First-principles data

r²SCAN+D4 gives monoclinic Si3SbAs2 [C2/m, monoclinic] a volume of 25 Å³/atom. DFT-HSE06 predicts that orthorhombic CaPtO3 [Cmcm, orthorhombic] has a theoretical band gap of 3.1 eV. r²SCAN+rVV10 gives triclinic Rb2UO2Cl4·2H2O [P-1, triclinic] a volume of 19 Å³/atom. DFT-r2SCAN gives orthorhombic Ta4SiB5 [Cmcm, orthorhombic] a bulk modulus K of 286 GPa. DFT-r2SCAN gives hexagonal Sc2Nb2AlC2Cl [P-6m2, hexagonal] a density ρ of 5.06 g/cm^3, an energy relative to the most stable decomposition products of 36 meV/atom, an E_coh per atom of 6.11 eV/atom and an electronic density of states at the Fermi level N(EF) of 0.19 per eV per atom. DFT-r2SCAN gives cubic Ag2Ru2O7(211) [Fd-3m, cubic] a vacuum work function of 6.0 eV. DFT-HSE06 predicts that triclinic TaW5TcO21 [P1, triclinic] has a theoretical band gap of 2.6 eV. DFT-r2SCAN gives rhombohedral HoScRe3Os [R3m, rhombohedral] a density ρ of 15.06 g/cm^3 and an electronic density of states at the Fermi level N(EF) of 0.762 per eV per atom. DFT-r2SCAN predicts that a neutral Zn monovacancy (VZn) in chalcopyrite zinc tin phosphide has a net magnetic moment of the vacancy supercell relative to the pristine supercell of 0.00 Bohr magnetons. DFT-r2SCAN predicts that K5Mn2O8(O2)2 [P-1] has a theoretical band gap of 0.3 eV. DFT-r2SCAN gives Ni3GaSi5 [C2/c] a ΔEf of -0.4 eV/atom. DFT-HSE06 predicts that orthorhombic ZnAl8As6Se4 [C222, orthorhombic] has a theoretical band gap of 2.4 eV. DFT-r2SCAN predicts that tetragonal Ni2Cu2Zn3Sn(100) [P-4m2, tetragonal] (remark: on the NiCuZn2 side of (100), next to Cu, Ni and Zn) has a r2SCAN dissociative adsorption energy of H2 (adjacent fragments) of -0.71 eV. DFT-r2SCAN predicts that monoclinic gallium(III) selenide has a bulk modulus K of 35 GPa. When it is measured, the bulk modulus is 51 GPa (powder, high-pressure X-ray diffraction). DFT-r2SCAN gives orthorhombic Ba2AgTaO5 [Cmcm, orthorhombic] a shear modulus μ of 39 GPa and a Young's modulus of 105 GPa. r²SCAN+rVV10 gives rhombohedral Ca6N2Te3(32-54) [R-3c, rhombohedral] a specific surface energy of 0.9 J/m2. DFT-r2SCAN predicts that orthorhombic Ba2CeCu4O8 [Cmmm, orthorhombic] has a density ρ of 6.48 g/cm^3, an energy relative to the most stable decomposition products of 13 meV/atom, an E_coh per atom of 5.02 eV/atom and an electronic density of states at the Fermi level N(EF) of 0.17 per eV per atom. DFT-r2SCAN predicts that orthorhombic Mn2FeGa2Al [Cmmm, orthorhombic] has a magnetic moment per atom of 0.0 μ_B/atom. DFT-r2SCAN predicts that cubic RhCd [Pm-3m, cubic] has a density ρ of 10.98 g/cm^3, an E_coh per atom of 3.37 eV/atom and an electronic density of states at the Fermi level N(EF) of 0.596 per eV per atom. DFT-r2SCAN predicts that monoclinic TiNb2WSe2 [C2/m, monoclinic] has a magnetic moment per atom of 0.0 μ_B/atom. DFT-r2SCAN predicts that tetragonal YPt2GaSi(112) [P4/nmm, tetragonal] has a meta-GGA (r2SCAN) adsorption energy for *H of -0.34 eV, a *CO adsorption energy ΔE from r2SCAN of -1.28 eV and a r2SCAN adsorption energy of H relative to that of CO of 0.94 eV. HSE06+D3 gives P2O3 [P21] a theoretical band gap of 1.9 eV. r²SCAN+D4 gives tetragonal Sc3SeS [P4/nmm, tetragonal] a bulk modulus K of 81 GPa. DFT-r2SCAN predicts that tetragonal TlAg2Zn2(AsO4)3(110) [I41/acd, tetragonal] has a specific surface energy of 0.9 J/m2. r²SCAN+rVV10, against HSE06's band edges gives interstitial H (H_i) in tetragonal Cs2Ag2TiTe4 [P42/mcm, tetragonal] a depth of the donor charge transition level from the CBM of 0.80 eV, an acceptor transition level relative to the valence band maximum of 0.74 eV, a depth of the deepest CTL from the closest band edge of 0.74 eV and a formation energy of interstitial H⁺ with the Fermi level at the valence band maximum of 1.21 eV. DFT-r2SCAN gives the (001) surface of Nb2O3 [P4/mmm] a specific surface energy of 0.5 J/m2. r²SCAN+rVV10 predicts that Cs4Zr15C12S6 [P-3] (remark: the magnetic order is undecided) has a magnetic moment per atom of 0.0 μ_B/atom. DFT-r2SCAN gives monoclinic barium platinate (BaPtO3) [C2/m, monoclinic] a ΔEf of -1.7 eV/atom. DFT-r2SCAN predicts that Ni4GaSi7 [Cm] has a bulk modulus K of 164 GPa. DFT-r2SCAN gives rhombohedral Hf3Zr2Hg2C2N2(0001) [R-3m, rhombohedral] a specific surface energy of 1.0 J/m2. r²SCAN+rVV10 gives tetragonal LiBa2ScSi2 [P-4m2, tetragonal] a volume of 28 Å³/atom. DFT-r2SCAN gives orthorhombic Bi3GeVMoO12 [Fdd2, orthorhombic] a bulk modulus K of 93 GPa.